DFT results

crystal & symmetry & case & functional & remark & result & experiment \\
\hline
L12 Ni$_{3}$Fe & - & biaxially strained by +2% in the (001) plane & rev-vdW-DF2 & - & cell volume per atom 11.0 Å³ per atom & unstrained Ni3Fe (Pm-3m): volume = 11.14 Å³/atom (diffraction) \\
Cu$_{2}$HgSiSe$_{4}$ & No. 82 & (001) plane strained biaxially by -2.4%, remaining dimensions unchanged & DFT (PBE) & doubtful & average in-plane normal stress (+ tensile, − compressive) -3.433 GPa & - \\
InBNSb & No. 156 & - & LDA (VWN) & - & D(E) averaged from about 0.2 eV below to about 0.2 eV above E$_{F}$ 0.135 states/eV per atom & - \\
cubic CaTiO$_{3}$ & No. 221 & biaxially strained by +1% in the (001) plane & DFT (r2SCAN) & - & energy relative to the unstrained structure 2.886 meV per atom; average in-plane normal stress (+ tensile, − compressive) 3.964 GPa & - \\
ordered Cu$_{3}$P$_{0.5}$As$_{0.5}$ & No. 123 & - & DFT (PBE) & - & enthalpy of formation 0.02 eV per atom & - \\
NiAl$_{2}$ & No. 164 & ε_[0001] = -1.6%, uniaxial & optB88-vdW & - & D(E) averaged from about 0.2 eV below to about 0.2 eV above E$_{F}$ 0.404 states/eV per atom & - \\
AuAl & No. 221 & - & DFT (PBEsol) & - & D(E) averaged from about 0.2 eV below to about 0.2 eV above E$_{F}$ 0.356 states/eV per atom; average v$_{F}$ 10.54 10⁵ m/s; total-energy difference E − E_Cmmm 21.77 meV per atom & - \\
Mg$_{2}$HgPAs & No. 156 & - & PET-OMAD-S (machine-learned potential) & - & cell volume per atom 20.4 Å³ per atom & - \\
Mg$_{2}$ZnO$_{3}$ & No. 156 & P3m1-type order, 17% pairs of dissimilar atoms & DFT-LDA & - & enthalpy of formation -2.57 eV per atom & - \\
Sb$_{2}$AsPO$_{8}$ & - & ultrathin sheet & DFT (r2SCAN) & - & lattice parameter a 4.848 Å; cell parameter along the b axis 6.844 Å; average nearest-neighbor distance ⟨d$_{NN}$⟩ 1.676 Å; thickness between the outermost atoms 3.220 Å & - \\
Y$_{2}$ScAlN$_{4}$ & No. 10 & pressure: 2 GPa & DFT (r2SCAN) & - & maximum distance from Sc to its first-shell neighbors 2.277 Å; relative volume change -1.035 % & - \\
PbO2 & P42/mnm & on the lattice of MnO2 & DFT-LDA & doubtful: the pseudopotential, basis or grid may have caused an error & calculated direct band gap 3.907 eV & - \\
Si$_{5}$Ge$_{7}$ & No. 143 & - & PET-OMAD-S (machine-learned potential) & - & enthalpy of formation 0.01 eV per atom & - \\
chalcopyrite LiGaSe$_{2}$ & - & - & DFT (r2SCAN) & - & m$_{h}$* (harmonic average over directions) 0.458 m₀ & - \\
Mn$_{2}$CoSn$_{3}$O$_{9}$ & No. 15 & - & PBE+U & - & max. atomic spin moment m$_{s}$ 4.600 μB & - \\
FeCoO$_{4}$ & - & ultrathin sheet, biaxial strain ε$_{∥}$ = +3% & DFT (PBEsol) & doubtful & minimum distance from O to its nearest neighbors 1.860 Å & - \\
15R-ZnS & No. 160 & pressure: 9 GPa & optB88-vdW & - & calculated direct band gap 2.591 eV & ZnS (sphalerite, F-43m) at ambient pressure: band gap = 3.6 eV (at Γ) \\
HgTe & No. 194 & - & DFT (PBEsol) & - & ρ 9.876 g/cc; average nearest-neighbor distance ⟨d$_{NN}$⟩ 3.025 Å; lattice parameter a 4.173 Å; lattice constant c 7.317 Å; d$_{min}$(Hg–any atom) 3.025 Å & HgTe (F-43m): density = 8.079 g/cm³ (single crystal, 290 K) \\
ZrTiSiGe & No. 6 & - & DFT-LDA & - & lattice parameter a 5.151 Å; cell parameter along the b axis 3.713 Å; lattice constant c 6.742 Å; ρ 6.177 g/cc; average nearest-neighbor distance ⟨d$_{NN}$⟩ 2.556 Å; interaxial angle β in the conventional cell 90.91 ° & - \\
rock-salt RbF & No. 225 & - & SCAN & - & cell volume per atom 22.1 Å³ per atom & volume = 22.43 Å³/atom (diffraction) \\
ordered Ge$_{0.5}$Si$_{0.5}$O$_{2}$ & No. 12 & - & DFT (PBEsol) & - & ρ 4.771 g/cc; average nearest-neighbor distance ⟨d$_{NN}$⟩ 1.802 Å; lattice parameter a 9.439 Å; cell parameter along the b axis 3.625 Å; lattice constant c 7.230 Å; interaxial angle β in the conventional cell 112.0 ° & - \\
HfZr$_{2}$O$_{6}$ & No. 71 & - & SevenNet-l3i5 (machine-learned potential) & - & cell volume per atom 11.2 Å³ per atom & - \\
Ba6Ru2CoO12 & Cm & - & PBE+U & - & net magnetization 0.14 μB/atom & - \\
PbBr$_{2}$ & No. 64 & biaxially strained by +1% in the (001) plane & DFT-LDA & - & energy relative to the unstrained structure 0.659 meV per atom; average in-plane normal stress (+ tensile, − compressive) 0.314 GPa & - \\